Computed values

Calculations on V$_4$LiCuC$_2$ [P$\bar{6}$m2, no. 187] with DFT (PBEsol) yield a volume of 11.9 Å³ per atom.
With DFT (PBEsol), we obtain for Na$_2$BaSiS$_4$ [I$\bar{4}$2m, no. 121] a static permittivity of 10.4.
With DFT (PBEsol), we obtain for LaScTa2O8 [C2] a shear modulus (Hill average) of 30.61 GPa, a Young's modulus (Hill average) of 85.88 GPa, a Poisson's ratio (Hill average) of 0.403, a longitudinal speed of sound in a polycrystal of 4.966 km/s and a transverse speed of sound in a polycrystal of 2.003 km/s.
With DFT (PBEsol), we obtain for Ba$_2$Cu$_3$AgO$_4$ [C2/m, no. 12] a mean electron mass of 0.36 electron masses.
Calculations on Ba2LaTaO6 [R-3] (+1.6% uniaxial strain along [1-100]) with hybrid DFT (HSE06) (remark: doubtful: the cells may differ in a second way, such as a distortion that only some of them made, so their differences needn't come from the stated change) yield a calculated band gap of 5.08 eV.
Calculations on Y$_6$MoO$_{12}$ [R$\bar{3}$, no. 148] with DFT (PBEsol) yield a volume of 13.2 Å³ per atom.
Calculations on TiCu$_5$Sb [P4/mmm, no. 123] with DFT (r2SCAN) yield a density of states within about 0.2 eV of the Fermi level of 0.677 states/eV per atom.
With r²SCAN+rVV10, we obtain for Pb$_2$SnS$_3$ [Immm, no. 71] a volume of 25.6 Å³ per atom.
With B3LYP+SOC, we obtain for KLiGeF$_6$ [P312, no. 149] a calculated band gap of 8.98 eV.
Calculations on BaWS$_4$ [I4$_1$/a, no. 88] with PBE0+SOC (remark: without LO-TO splitting) yield a top optical phonon of 497 cm⁻¹.
Calculations on AgInZrSe$_3$ [P2$_1$/m, no. 11] with PET-MAD-S 1.6 (machine-learned potential) yield a bulk modulus of 32 GPa.
With DFT (r2SCAN), we obtain for V2AlO [P63/mmc] a density of states within about 0.2 eV of the Fermi level of 0.718 states/eV per atom.
Calculations on Mo$_3$WO$_{12}$ [P1, no. 1] ((001) biaxial strain, ε = -3%) with DFT (r2SCAN) yield a volume of 12.7 Å³ per atom.
Calculations on Ga$_7$P$_2$As$_2$Sb$_3$ [R3m, no. 160] with PBEsol+D3 yield a volume of 24.4 Å³ per atom.
With PBEsol+D3(BJ)-ATM+SOC, we obtain for Na$_4$Au$_2$PBi [Amm2, no. 38] a calculated band gap of 0.00 eV.
With HISS, we obtain for Co$_2$N [Pnnm, no. 58] (+3.6% [010]/[100] shear strain) (remark: doubtful: it relaxed to a cell whose proportions differ from the given one's by over 8%) a density of states within about 0.2 eV of the Fermi level of 0.368 states/eV per atom, an energy relative to the unstrained cell of 5.586 meV/atom and a shear stress of 5.707 GPa.
With PBEsol+DMFT, we obtain for gamma-MoC [P$\bar{6}$m2, no. 187] ((0001) biaxial strain, ε = -1%) a largest lasting moment of a d shell in the paramagnet of 0.065 μB, a largest instantaneous moment of a d shell of 1.702 μB and a mass enhancement of the quasiparticles of 1.059.
With PBEsol+DMFT, we obtain for LiTaRuGe [F$\bar{4}$3m, no. 216] (in the unit cell of LiTaRuSn) a calculated band gap of 0.75 eV.
With LDA (VWN), we obtain for Zr4GeSi [I422] (-3% biaxial strain in the (100) plane) a density of states within about 0.2 eV of the Fermi level of 0.482 states/eV per atom.
Calculations on La$_3$Y$_3$Hg$_3$Mg$_2$Al [Imm2, no. 44] with DFT (r2SCAN) (remark: without LO-TO splitting) yield a top optical phonon of 228 cm⁻¹.
Calculations on NiBiIn$_4$ [P4/mmm, no. 123] with PET-OMat-S (machine-learned potential) (remark: without LO-TO splitting) yield a top optical phonon of 168 cm⁻¹.
Calculations on Ba$_2$CN$_2$Br$_2$ [C2/m, no. 12] (-1.5% (001) biaxial strain, out-of-plane dimension fixed) with r²SCAN+D4 yield a static permittivity of 7.2.
With DFT (PBEsol), we obtain for V$_2$Ru$_2$Pt$_3$Au [Fmmm, no. 69] a net moment of 0.09 μB per atom.
Calculations on MgAgZn [P$\bar{6}$m2, no. 187] with DFT (PBEsol) yield an energy of formation of -0.15 eV per atom.
With AM05, we obtain for BaAu$_3$Si [I4mm, no. 107] a calculated band gap of 0.00 eV.
With LDA (VWN), we obtain for FeGaPb [F$\bar{4}$3m, no. 216] (remark: not the ground state) a density of states within about 0.2 eV of the Fermi level of 1.473 states/eV per atom, a mean Fermi velocity of 2.683 10⁵ m/s, a spin polarisation near the Fermi level of -70.06 % and a largest spin moment on one atom of 1.891 μB.
In experiments on GaP (F-43m), the volume is 20.24 Å³/atom (diffraction). Calculations on GaP with DFT (r2SCAN) yield a volume of 20.3 Å³ per atom.
With DFT (r2SCAN), we obtain for CaAlSi [Cmcm, no. 63] a density of states within about 0.2 eV of the Fermi level of 0.422 states/eV per atom, a Drude plasma energy (mean over directions) of 4.613 eV and a resistivity times mean free path, ρλ (mean over directions) of 16.22 10⁻¹⁶ Ω m².
Calculations on Al$_2$Ge$_2$Se$_3$S [Fmm2, no. 42] with HISS yield a calculated band gap of 0.00 eV.
With hybrid DFT (HSE06), we obtain for trigonal BaSi$_2$ [P$\bar{3}$m1, no. 164] a density of states within about 0.4 eV of the Fermi level of 0.222 states/eV per atom.
Calculations on AgCuGa$_2$O$_4$ [P$\bar{6}$m2, no. 187] (at 1.5 gigapascals) with MACE-MPA-0 (machine-learned potential) yield a volume of 11.9 Å³ per atom.
With BEEF-vdW, we obtain for Sr2Mo4SiGe3C2 [I4mm] a volume of 17.3 Å³ per atom.